Calculated properties

1. ZrIrSb in F-43m, (110) surface: DFT-r2SCAN VBM depth below vacuum 4.2 eV
2. WOsIr2 in Cmcm, no. 63: DFT-r2SCAN density 21.85 g/cc, signed distance to the hull of all other phases (positive above) -12 meV atom⁻¹, crystal binding energy relative to isolated atoms 7.91 eV/atom, electronic density of states at the Fermi level N(EF) 0.40 per eV per atom
3. Pd3B2 (11-26) surface in R-3c, no. 167: DFT-r2SCAN electron work function 4.7 eV
4. Rb3Mg2BrCl6 in I4/mmm, no. 139: DFT-HSE06 calculated energy gap 5.7 eV
5. Cs2Sb2TeS3 in P-1, no. 2: r2SCAN+rVV10 ΔEf -0.8 eV/atom
6. BaLa2NiO5 in Immm: r2SCAN+U density 6.61 g/cc, signed distance to the hull of all other phases (positive above) -4 meV atom⁻¹
7. Be27PoS26 in F-43m, no. 216: DFT-r2SCAN ΔEf -1.2 eV/atom
8. Sr4GeTe2 in Pnma: r2SCAN+rVV10 bulk modulus K 31 GPa
9. Ag2Cd2P3S9 (0 2 1) surface in C2/m, no. 12: DFT-r2SCAN specific surface energy 0.1 J/m^2
10. LiBa2B5O10 in P2_1/m, no. 11: DFT-r2SCAN bulk modulus K 77 GPa
11. InCl in I-42m, no. 121: r2SCAN+rVV10, harmonic lowest optical phonon frequency ω_opt(Γ) in r2SCAN (< 0 if imaginary) 18 cm-1, largest vibrational wavenumber at the Brillouin-zone centre (r2SCAN, LO shift omitted) 155 cm-1, lowest cell-doubling phonon frequency (r2SCAN, negative if imaginary) 18 cm-1, r2SCAN imaginary soft-mode frequency (most negative value, 0 if none) 0 cm-1, max. phonon freq. (r2SCAN) 191 cm-1, centre of gravity of the r²SCAN vibrational density of states 86 cm-1
12. LaZr3N5 in C2/m, no. 12: DFT-HSE06 calculated energy gap 0.5 eV
13. TiNbGe4 in F222, (311) surface, slab: large: the study of adsorption in BEEF-vdW (on RPBE's structures) BEEF-vdW ensemble spread of the H* binding energy 0.06 eV
14. Mg2V2O7 in P-3, no. 147: DFT-HSE06 calculated energy gap 3.5 eV
15. PbMgGa2O4(OH)4 (1 0 0) surface in P-1, no. 2: r2SCAN+rVV10 ionization energy (IE) calculated with a semilocal XC functional 7.57 eV, E_vac − E_CBM (semilocal DFT) 5.09 eV
16. MgCrO4 in C2/m, no. 12: DFT-r2SCAN ΔEf -2.3 eV/atom [experiment: MgCrO4 (phase not stated): formation enthalpy = -318.3 kcal/mol, or -2.3 eV/atom]
17. Ca3CdSe3S in Pm-3m: DFT-r2SCAN ΔEf -1.9 eV/atom
18. GeSi5C6 in P-4m2: r2SCAN+rVV10 ΔEf -0.2 eV/atom
19. NaLi3TiTeSe3 in Pnma: DFT-HSE06 calculated smallest direct band-gap energy Eg,dir 2.85 eV, bandgap calculated with spin–orbit coupling (SOC) 2.65 eV
20. TiNi5Pt5ZnAl8 in I-4m2, no. 119: DFT-r2SCAN ΔEf -0.8 eV/atom
21. Ba3Mg4Ir4 in I4/mmm, no. 139: r2SCAN+rVV10 bulk modulus K 56 GPa
22. paramontroseite VO2: r2SCAN+U bulk modulus K 146 GPa [experiment: VO2 (monoclinic M1, P21/c): bulk modulus = 194 GPa (single crystal, 300 K, single-crystal XRD equation of state)]
23. Gd3HfO5N in Cmc2_1, no. 36: DFT-HSE06 calculated energy gap 3.1 eV
24. Ti4C3N in I4/mmm, no. 139: DFT-r2SCAN volume 10 Å³ per atom
25. TlSbO2 in C2/c, no. 15, substitutional tin impurity at the antimony site: the study of a defect (r2SCAN+rVV10, against HSE06's band edges, with one trapped carrier's self-interaction removed) defect formation energy for a midgap Fermi level, minimized over the allowed atomic chemical potentials 1.29 eV
26. Ti3Re23Si3 in Cm: DFT-r2SCAN ΔEf -0.2 eV/atom
27. La4Ni2ThTe8 in I-4, no. 82: r2SCAN+rVV10 volume 30 Å³ per atom
28. GaSe in P-3m1, no. 164: r2SCAN+rVV10 density 5.01 g/cc, signed distance to the hull of all other phases (positive above) 6 meV atom⁻¹, crystal binding energy relative to isolated atoms 3.53 eV/atom [experiment: GaSe (hexagonal, layered): density = 5.03 g/cm³]
29. Ba2SrTi2O7 in I4/mmm, no. 139: DFT-HSE06 calculated smallest direct band-gap energy Eg,dir 3.60 eV
30. MgCoGa4 in Pmma, no. 51: r2SCAN+rVV10 rigidity modulus 48 GPa, E-modulus 124 GPa
31. CaLuCuS3 in Pnma, no. 62: DFT-r2SCAN density 5.20 g/cc, signed distance to the hull of all other phases (positive above) -11 meV atom⁻¹, crystal binding energy relative to isolated atoms 5.06 eV/atom
32. CuAl5S8 in F-43m, no. 216: derived from HSE06, and from the study of doping limits (r2SCAN+rVV10, against HSE06's band edges) Fermi energy range ΔEF between the two doping limits 1.69 eV